According to HSE06 hybrid DFT, Bi3SbTe6 (space group R-3m) (R-3m order with 0% unlike pairs) has a computed E_g of 0.7 eV.

According to v2-sregTM, FeCo4In5 (space group P4/mmm) has a computed E_g of 0.0 eV.

At the r²SCAN+SOC level, ordered TaGa0.75Al0.25 (space group Pmm2) shows a computed E_g of 0.0 eV.

At the PBEsol+SOC level, Hf3Sn (space group P63/mmc) shows a computed E_g of 0.0 eV.

At the rev-vdW-DF2 level, CrOBrCl3 (space group P1) (remark: doubtful: the gap is so narrow that the bands may be crossed or inverted) shows a computed E_g of 0.1 eV.

At the MGGAC level, calcite-type AlBO3 shows a computed E_g of 7.3 eV.

At the HSE03 level, TaCoS5 (space group Cmcm) shows a computed E_g of 0.0 eV.

At the rVV10 level, NdHI2 (space group R3m) (remark: not the ground state) shows a computed E_g of 0.5 eV.

According to DFT (PBEsol), MgZn5S3Te3 (space group P3m1) (+1.5% uniaxial strain along [11-20], other dimensions held) has a computed E_g of 0.4 eV.

According to DFT (PBEsol), monoclinic BiMnO3 (space group C2/c) (spins ferromagnetic) has a computed E_g of 0.0 eV. Experiment gives BiMnO3 (monoclinic distorted perovskite, C2/c) a band gap of 0.9 eV (powder, soft X-ray emission and absorption).

At the HSE06 hybrid DFT level, CrSBr (space group Pmmn) shows a computed E_g of 1.6 eV. In the lab, CrSBr (Pmmn) shows an optical gap of 1.37 eV (20 K, exciton resonance from polarised reflectance).

According to GW (G0W0 from r²SCAN), Pb2HgSnS4 (space group R-3m) has a computed E_g of 0.7 eV.

At the HSE06 hybrid DFT level, TlAgCdS2 (space group P2/c) shows a computed E_g of 1.6 eV.

According to DFT (PBEsol), RuPd3Ge4 (space group Pm) has a computed E_g of 0.0 eV.

According to r2SCAN meta-GGA, Ti2MnIr2PdGa2 (space group P-4m2) has a computed E_g of 0.0 eV.

At the HSEsol level, C7H9NO2Se (space group P1) (-1.2% uniaxial strain along [001]) shows a computed E_g of 5.2 eV.

At the optB88-vdW level, Sr2SnRuO6 (space group C2/m) shows a computed E_g of 0.0 eV.

According to HSE06 hybrid DFT, Gd2AgPtAl8Ge4 (space group C2/m) has a computed E_g of 0.0 eV.

According to vdW-DF2, Sc5PdAl4 (space group P4/mmm) (on the lattice of Sc5PdGa4) has a computed E_g of 0.0 eV.

According to DFT (PBEsol), ordered Cd0.5Zn0.5O (space group P3m1) (+1% uniaxial strain along [1-100], other dimensions held) has a computed E_g of 0.0 eV.

According to r2SCAN meta-GGA, Ir2AgCu3Al2 (space group R3m) (+2% biaxial strain in the (0001) plane, other dimensions held) has a computed E_g of 0.0 eV.

According to HSEsol, AgZrNO (space group P4/mmm) has a computed E_g of 0.0 eV.

At the HSE06 hybrid DFT level, Ba6ZrO8 (space group Fm-3m) (+6.75% shear strain between [110] and [001]) shows a computed E_g of 4.0 eV.

At the r2SCAN meta-GGA level, Zr2CoNiSb2 (space group P-4m2) (on the lattice of Zr2CoNiBi2) shows a computed E_g of 0.0 eV.

At the HSE12s level, Hf2ZrSiO8 (space group P-42m) shows a computed E_g of 6.0 eV.

According to r2SCAN meta-GGA, SrGeCl6 (space group R-3m) has a computed E_g of 2.2 eV.

According to HSEsol, Pb3As2O8 (space group C2/m) (on the lattice of Pb3P2O8) has a computed E_g of 4.4 eV.

According to OFR2, In5GaAs2Sb4 (space group Pm) (+0.5% uniaxial strain along [010]) has a computed E_g of 0.0 eV.

At the ωB97X level, HfGeN2O (space group Cc) (-0.5% biaxial strain in the (001) plane) shows a computed E_g of 9.3 eV.

According to HSE06 hybrid DFT, SrSiOSe2 (space group P2_12_12_1) (on the lattice of SrGeOSe2) has a computed E_g of 4.3 eV.

At the PBEsol+SOC level, rock-salt ScBi (space group Fm-3m) shows a computed E_g of 0.0 eV.

According to HSE06 hybrid DFT, BePbSn2As4 (space group I-4) has a computed E_g of 0.0 eV.